First-principles data

Ga5AlAs6 in Cm ((001)-plane biaxial strain: +1%) was studied in r²SCAN, where its longest distance from Ga to its first shell of neighbours equals 2.478 Å and its strain normal to the (001) plane equals -0.692 %.
Within GGA-PBEsol, K3TiF7 in P4/mbm is found to have an elastic constant C33 of 65.03 GPa, an elastic constant C44 of 23.02 GPa and a Poisson's ratio (Hill average) of 0.344.
InAlPAs in R3m was studied in PET-OMAD-S (machine-learned potential), where its volume equals 24.1 Å³ per atom.
Within GGA-PBE, ordered PbS0.4Se0.4Te0.2 in I-4m2 is found to have a volume of 41.2 Å³ per atom.
Within r2SCANh, ordered Ba0.5Sr0.5Hf0.5Ti0.5O3 in F-43m ((001) biaxial strain, ε∥ = -2.25%, ε⊥ = 0) is found to have a theoretical band gap of 3.88 eV.
Within PET-OMat-S+D3(BJ) (machine-learned potential), In2SbI in P6_3mc is found to have a formation energy of -0.13 eV per atom.
Within GGA-PBEsol, ordered CoGe0.5Si0.5 in Pmn2_1 is found to have a volume of 12.0 Å³ per atom.
Within RPBE, NaBiRu2O6 in R3 is found to have a density of states within about 0.2 eV of the Fermi level of 0.427 states/eV per atom, a spin polarisation near the Fermi level of -51.77 % and a largest spin moment on one atom of 1.079 μB.
Within GW (G0W0 from PBE), ZrPtSn in F-43m is found to have a theoretical smallest direct gap of 2.182 eV.
Within GGA-PBE, ordered Hf0.5Zr0.5NiAl in P-62m is found to have a density of states within about 0.4 eV of the Fermi level of 0.522 states/eV per atom.
Within GGA-PBEsol, rutile tin(IV) oxide is found to have a volume of 12.2 Å³ per atom. Experimentally, it has a volume of 11.91 Å³/atom (diffraction).
Within optB88-vdW, rock-salt NbC in Fm-3m is found to have a volume of 11.4 Å³ per atom. Experiment gives it a volume of 11.16 Å³/atom (diffraction).
Within optB88-vdW, face-centered cubic iridium is found to have a density of states within about 0.2 eV of the Fermi level of 0.972 states/eV per atom and a mean Fermi velocity of 7.646 10⁵ m/s.
CdSiSeTe2 in R3m was studied in LDA, where its formation energy equals -0.09 eV per atom.
Fe3Ni3C2 in C2 (-3% uniaxial strain along [001]) was studied in GGA-PBEsol, where its volume equals 9.5 Å³ per atom.
Within SevenNet-0 (machine-learned potential), FeCoNi2 in F-43m is found to have a volume of 11.0 Å³ per atom.
Within GGA-PBEsol, AgNa3O2 in R-3m (remark: doubtful) is found to have a hole mass (harmonic mean over directions) of 2.883 m_e.
Within GGA-PBE, Ba2Zr2Pt3O8 in I4/mmm (remark: doubtful: it includes the strain energy of another functional's geometry) is found to have a formation energy of -1.42 eV per atom.
HfMoN in P3m1 was studied in SevenNet-l3i5 (machine-learned potential), where its elastic constant C44 equals 87.94 GPa, its Poisson's ratio (Hill average) equals 0.374, its longitudinal speed of sound in a polycrystal equals 5.682 km/s, its transverse speed of sound in a polycrystal equals 2.550 km/s and its elastic Debye temperature equals 359.8 K.
Hf2CrN3 in C2/m (ordered C2/m structure) was studied in r²SCAN, where its magnetic moment equals 0.30 μB per atom.
Ti3Co3GeSi2 in P-62m was studied in LDA (VWN), where its density of states within about 0.2 eV of the Fermi level equals 0.753 states/eV per atom.
ordered Mg0.25Cd0.75Se in Amm2 (uniaxially strained by +3% along [100]) was studied in r²SCAN, where its volume equals 28.5 Å³ per atom.
Within GGA-PBEsol, K2CuBiI6 in Fm-3m is found to have a density of 4.707 g/cm³, a mean distance to the nearest neighbour of 3.062 Å, a lattice constant a of 11.62 Å and a mean distance from the Cu site to its 6 nearest neighbours of 2.764 Å.
Within GGA-PBE, Co2FeAl in Fm-3m is found to have a lattice constant a of 5.697 Å, a density of 7.211 g/cm³ and a mean distance to the nearest neighbour of 2.467 Å. Experiment gives it a = 5.73 Å (polycrystal, X-ray diffraction).